{"formula": "CSiVZr", "sg": "P4/mmm, #123", "xc": "PBEsol", "volume [Å³ per atom]": 13.7}
{"formula": "fluorite-type copper dialuminide", "xc": "PBEsol", "volume [Å³ per atom]": 15.7, "observed": "CuAl2 (I4/mcm): volume = 14.96 Å³/atom (diffraction)"}
{"formula": "rock-salt potassium iodide", "xc": "PBEsol", "volume [Å³ per atom]": 43.1, "observed": "volume = 43.78 Å³/atom (diffraction)"}
{"formula": "Co3RuAl4", "sg": "Im-3m", "xc": "PET-OMAD-S (machine-learned potential)", "volume [Å³ per atom]": 11.8}
{"formula": "ScGaN2", "sg": "P3m1", "case": "+3% biaxial strain in the (0001) plane", "xc": "PBEsol", "volume [Å³ per atom]": 12.9}
{"formula": "MoSiC2", "sg": "P-4m2", "xc": "PBE", "volume [Å³ per atom]": 11.9}
{"formula": "zinc-blende aluminum arsenide", "case": "uniaxial strain ε = -1.5% along [110]", "xc": "GFN1-xTB (tight binding)", "volume [Å³ per atom]": 21.6, "observed": "unstrained AlAs (F-43m): volume = 22.67 Å³/atom (diffraction)"}
{"formula": "PtS (platinum monosulfide)", "sg": "P42/mmc, #131", "xc": "PBEsol", "volume [Å³ per atom]": 18.3, "observed": "volume = 18.36 Å³/atom (diffraction)"}
{"formula": "ordered Sc0.5In0.5N", "sg": "P3m1, #156", "case": "(0001) plane strained biaxially by +3.6%", "xc": "MACE-MPA-0 (machine-learned potential)", "volume [Å³ per atom]": 13.9}
{"formula": "fluorite CdF2", "sg": "Fm-3m", "case": "at 2.5 GPa", "xc": "LDA", "volume [Å³ per atom]": 12.2, "observed": "CdF2 (Fm-3m) at ambient pressure: volume = 13.03 Å³/atom (diffraction)"}
{"formula": "Co2ZrSi2", "sg": "I4/mmm", "xc": "PBEsol", "volume [Å³ per atom]": 13.2}
{"formula": "rock-salt zirconium monocarbide", "sg": "Fm-3m, #225", "xc": "PBE", "volume [Å³ per atom]": 13.0, "observed": "volume = 12.98 Å³/atom (298 K, diffraction)"}
{"formula": "fcc iridium", "sg": "Fm-3m, #225", "case": "uniaxial strain ε = +1.2% along [001]", "xc": "r2SCAN", "volume [Å³ per atom]": 14.3, "observed": "unstrained Ir (Fm-3m): volume = 14.15 Å³/atom (diffraction)"}
{"formula": "ordered Sc0.25Al0.75N", "sg": "P3m1, #156", "xc": "LDA", "volume [Å³ per atom]": 11.1}
{"formula": "cubic boron arsenide", "sg": "F-43m, #216", "case": "at 10 GPa", "xc": "PBE", "volume [Å³ per atom]": 13.0, "observed": "BAs (F-43m) at ambient pressure: volume = 13.63 Å³/atom (diffraction)"}
{"formula": "2H-aluminium phosphide", "xc": "PBEsol", "volume [Å³ per atom]": 20.5}